Q: What does PBE0@PBE give for rhombohedral CsTlPb2F6 (R3) (+1% biaxial strain in the (0001) plane)?
A: The calculated band gap is 5.35 eV.

Q: What does PBEsol0 give for TiSnS4 (P-3m1) (+2.4% biaxial strain in the (0001) plane, other dimensions held)?
A: The calculated band gap is 1.72 eV.

Q: What does GLLB-SC give for Zn4S3Se (P3m1) (at 1.5 GPa)?
A: The calculated band gap is 3.00 eV.

Q: What does PBEsol give for chalcopyrite lithium gallium telluride (I-42d)?
A: The calculated band gap is 1.69 eV.
In experiments on it, the band gap is 2.41 eV.